Calculated properties

DFT-HSE06 run on In2Al4PSb5 in No. 8 finished: volume = 29.5 Å³/atom
rVV10 run on Kr in Fm-3m, at 3 GPa finished: volume = 33.2 Å³/atom
rigid-ion Morse (force field) run on SnGeO4 in No. 65, ε_biax = +1.2% in the (100) plane finished: volume = 10.8 Å³/atom
MACE-MPA-0 (machine-learned potential) run on Ni3Au in No. 221 finished: volume = 12.7 Å³/atom
MACE-MPA-0 (machine-learned potential) run on CoFeBi2O8 in No. 65 finished: volume = 12.4 Å³/atom
rVV10 run on C2H6S6 in No. 14 finished: volume = 16.2 Å³/atom
PET-MAD-S 1.6 (machine-learned potential) run on Bi2Se3 in P31c, -1% biaxial strain in the (10-10) plane finished: volume = 30.6 Å³/atom; vs experiment: unstrained Bi2Se3 (R-3m): volume = 28.38 Å³/atom (diffraction)
GFN1-xTB (tight binding) run on Zr4S5Se2Te in P3m1, at 4 GPa (remark: doubtful: it relaxed to a cell whose proportions differ from the given one's by over 8%) finished: volume = 20.8 Å³/atom